Computed values

the Fe-Mo-Al compound Fe₂MoAl (space group No. 225) was studied in r²SCAN, where its largest spin moment within a sphere equals 2.23 μB.
Ti6BiSb (space group Amm2) was studied in r²SCAN, where its largest spin moment within a sphere equals 0.76 μB.
the cesium cadmium vanadium bromide CsCdVBr₆ (space group No. 5) was studied in r²SCAN+U+rVV10, where its largest spin moment within a sphere equals 1.85 μB.
Within r²SCAN, the nickel tin selenide Ni₄SnSe₈ (space group No. 216) is found to have a largest spin moment within a sphere of 0.67 μB and a best other order less best altermagnet of -8.9 meV per magnetic atom.
the cesium rubidium copper bromide CsRbCuBr₄ (space group No. 4) was studied in r²SCAN+U+rVV10, where its largest spin moment within a sphere equals 0.50 μB and its best other order less best altermagnet equals -0.8 meV per magnetic atom.
Within r²SCAN, GdMgIn (space group P-62m) is found to have a largest spin moment within a sphere of 7.24 μB.
Within r²SCAN, the calcium ruthenium oxide Ca₄RuO₆ (space group No. 167) is found to have a largest spin moment within a sphere of 1.14 μB, a mean spin splitting in the top 1 eV of filled states of 0.001 eV, a mean spin splitting in the bottom 1 eV of empty states of 0.003 eV and a best other order less best altermagnet of 4.0 meV per magnetic atom.
Within r²SCAN+U, WP₄O₁₂ (space group No. 15) is found to have a largest spin moment within a sphere of 0.96 μB, a mean spin splitting in the top 1 eV of filled states of 0.008 eV, a mean spin splitting in the bottom 1 eV of empty states of 0.010 eV and a best other order less best altermagnet of 0.0 meV per magnetic atom.
Within r²SCAN+rVV10, the titanium osmium selenide Ti₃OsSe₈ (space group No. 12) is found to have a largest spin moment within a sphere of 0.74 μB.
Within r²SCAN, the Sc-Zr-Sn compound Sc₃ZrSn₂ (space group No. 115) is found to have a largest spin moment within a sphere of 0.58 μB.
Within r²SCAN, the lanthanum cobalt silicide La₃CoSi₃ (space group No. 12) is found to have a largest spin moment within a sphere of 1.32 μB.
Within r²SCAN, the Ti-Au-Ga compound TiAuGa (space group No. 194) is found to have a largest spin moment within a sphere of 0.90 μB and a best other order less best altermagnet of -30 meV per magnetic atom.
Within r²SCAN+U, MnSO₃ (space group No. 14) is found to have a largest spin moment within a sphere of 4.26 μB and a best other order less best altermagnet of -2.2 meV per magnetic atom.
Within r²SCAN, the Mn-Au-In compound MnAu₃In (space group No. 11) is found to have a largest spin moment within a sphere of 4.24 μB.
the potassium sodium rhodium fluoride KNaRhF₆ (space group No. 149) was studied in r²SCAN, where its largest spin moment within a sphere equals 0.59 μB.
Within r²SCAN+U, monoclinic KCrF₃ is found to have a largest spin moment within a sphere of 3.11 μB. In experiments on it, the ordered moment is 3.34 μB (monoclinic perovskite (I112/m), for Cr, 10 K, neutron powder diffraction).
the cesium potassium neptunium sulfide Cs₂KNp₂S₇ (space group No. 139) was studied in r²SCAN+rVV10, where its largest spin moment within a sphere equals 2.00 μB.
Within r²SCAN+U, the strontium copper oxide Sr₁₆Cu₈O₂₃ (space group No. 2) is found to have a largest spin moment within a sphere of 0.54 μB.
Within r²SCAN, the uranium aluminum silicide U₃Al₂Si₃ (space group No. 108) is found to have a largest spin moment within a sphere of 2.33 μB, a mean spin splitting in the top 1 eV of filled states of 0.036 eV, a mean spin splitting in the bottom 1 eV of empty states of 0.043 eV, a largest spin polarisation of a current of 15 % and a best other order less best altermagnet of 0.1 meV per magnetic atom.
Within r²SCAN, the potassium chromium selenide KCr₃Se₃ (space group No. 176) is found to have a largest spin moment within a sphere of 3.24 μB.
Within r²SCAN, the thallium scandium plutonium sulfide Tl₃Sc₂PuS₆ (space group No. 12) is found to have a largest spin moment within a sphere of 4.69 μB.
Within r²SCAN+U, CaCu₃Ga₂Ta₂O₁₂ (space group No. 201) is found to have a largest spin moment within a sphere of 0.70 μB.
CeYGeCl2 (space group P3m1) was studied in r²SCAN+rVV10, where its largest spin moment within a sphere equals 1.01 μB.
Within r²SCAN, the silver platinum plutonium oxide AgPtPuO₆ (space group No. 163) is found to have a largest spin moment within a sphere of 1.49 μB.
the indium iridium oxide InIr₂O₆ (space group No. 11) was studied in r²SCAN, where its largest spin moment within a sphere equals 0.20 μB.
the titanium vanadium chloride TiVCl₆ (space group No. 162) was studied in r²SCAN+U+rVV10, where its largest spin moment within a sphere equals 2.23 μB.
the yttrium titanium antimonide YTiSb (space group No. 139) was studied in r²SCAN, where its largest spin moment within a sphere equals 1.31 μB and its best other order less best altermagnet equals -135 meV per magnetic atom.
monoclinic Na₂Co₂TeO₆ was studied in r²SCAN+U, where its largest spin moment within a sphere equals 2.61 μB. Experiment gives it an ordered moment of 1.83 μB (for Co, 1.6 K, neutron powder diffraction).
Cu₃Zn₃Te₂O₁₂ (space group No. 199) was studied in r²SCAN+U, where its largest spin moment within a sphere equals 0.72 μB.
Within r²SCAN, Sr6Fe(CN2)2N3 (space group P21212) is found to have a largest spin moment within a sphere of 2.45 μB and a best other order less best altermagnet of -48 meV per magnetic atom.
Zr4VZn3 (space group P4/mmm) was studied in r²SCAN, where its largest spin moment within a sphere equals 2.37 μB.
Within r²SCAN, the Y-Co-Ga compound YCo₄Ga₈ (space group No. 139) is found to have a largest spin moment within a sphere of 1.09 μB and a best other order less best altermagnet of -0.6 meV per magnetic atom.